compound; symmetry; system; theory; remark; computed min. direct gap [eV]; measured
Rh2O3; R-3c; on the r2SCAN structure; G0W0@r2SCAN; -; 1.80; Rh2O3 (III, Pbca): band gap 1.2 eV
Rb₄Ge(P₂Se₆)₂; No. 29; -; vdW-DF2; -; 0.91; -
HgCl2; Pnma; on the r2SCAN+rVV10 structure; an optimally tuned hybrid with spin-orbit coupling; -; 5.57; band gap 4.4 eV
orthorhombic perovskite AgNbO₃; No. 57; on the r2SCAN structure; r2SCANh; -; 2.94; optical gap 2.8 eV (roughly, at an unstated temperature, by optical absorption, on a polycrystal)
rock-salt LaP; -; on the r2SCAN structure; PBE0; -; 1.10; -
Pb4(BO3)2(SO4); P21/c; on the r2SCAN structure; HISS; -; 4.92; band gap 4.03 eV (monoclinic)
CaF2; Fm-3m; -; DFT-PBE; -; 7.41; smallest direct gap 12.1 eV (far-UV reflectance)
rock-salt RbCl; Fm-3m; on the r2SCAN+rVV10 structure; r2SCAN0; -; 7.39; band gap 8.3 eV
Pd(IO₃)₂; No. 61; -; PBE0; -; 3.97; -
Ba₅In₄Te₄S₇; No. 44; on the r2SCAN+rVV10 structure; LC-ωPBE; -; 6.60; band gap 2.13 eV (optical absorption edge)
MgO (magnesium oxide); -; on the r2SCAN structure; QSGW; -; 9.64; band gap 8.0 eV (rock-salt, approximate value)
orthorhombic SiP; No. 36; -; HSEsol; -; 2.06; band gap 1.71 eV
wurtzite-stannite Li₂CdGeS₄; -; -; r2SCAN+D3; -; 2.90; band gap 3.15 eV
Li₂In₂GeSe₆; No. 9; on the r2SCAN+rVV10 structure; G0W0@r2SCAN, plus r2SCAN's shift by spin-orbit coupling; -; 2.66; band gap 2.3 eV (powder)
hexagonal LaBr₃; No. 176; -; r2SCAN+D4; -; 3.60; band gap 5.9 eV
AgIO₃; No. 29; -; vdW-DF2; -; 2.23; band gap 3.4 eV (approximate value)
half-Heusler ZrCoSb; -; -; HSE06, corrected for spin-orbit coupling; -; 2.44; -
B1 RbBr; -; on the r2SCAN+rVV10 structure; G0W0@r2SCAN; -; 7.40; band gap 7.2 eV (NaCl structure)
K₃YF₆ (potassium yttrium fluoride); No. 14; -; HSEsol; -; 8.84; -
CsSmCdSe3; Cmcm; -; B3LYP; 4f levels left out; 3.21; band gap 2.47 eV (single crystal, (010) face)
orpiment (As₂S₃); -; on the r2SCAN+rVV10 structure; mTASK; -; 3.16; As2S3 (phase not stated): smallest direct gap 2.9 eV (single crystal, 10 K, strong direct-transition edge, optical absorption)
β-MnS; F-43m; -; r2SCANh; -; 3.24; -
CsYCdSe₃ (cesium yttrium cadmium selenide); No. 63; on the r2SCAN+rVV10 structure; HISS; -; 3.55; optical gap 2.54 eV (for light along the 11.1 Å axis, at an unstated temperature, by optical absorption, on a single crystal)
orthorhombic Al₂W₃O₁₂; -; -; r2SCANh; -; 6.02; -
scheelite-type CaMoO₄; No. 88; -; PBE0; -; 5.84; band gap 3.87 eV (powder, optical band gap)
Cs₂In₂(Te₄O₁₀)(TeO₃)₂; No. 2; -; HSE06+D3; -; 4.46; -
cervantite (SbO₂); -; -; DFT-PBE; -; 1.93; band gap 3.26 eV (powder, UV-vis absorption at room temperature)
2-MnP₄; -; -; HSE06+D3; -; 1.78; MnP4 (monoclinic 8-layer (8L), C2/c): band gap 0.28 eV (single crystal, thermal gap, twice the resistivity activation energy, resistivity vs temperature)
euclase (BeAlSiO₄(OH)); -; -; PBE+D3; -; 5.69; -
Nd₄InSbS₉; No. 96; on the r2SCAN structure; CAM-B3LYP; 4f levels left out; 5.90; -
NaBaP₃O₉; No. 19; -; r2SCANh; -; 7.28; -
NaCl-type SrS; -; on the r2SCAN+rVV10 structure; LC-ωPBE; -; 8.99; smallest direct gap 4.83 eV (NaCl structure, 2 K, at X)